Crystal, Space group, Functional, Result, experimental value
silver indium telluride chalcopyrite, -, optB88-vdW, ΔH_f -0.24 eV atom⁻¹, "formation enthalpy -115.1 kJ/mol, or -0.2982 eV/atom (powder, 298 K, solid-state EMF at 420-489 K)"
HfMoN2, "P-6m2, hexagonal", r²SCAN, Debye characteristic temperature from elastic data 517.2 K, -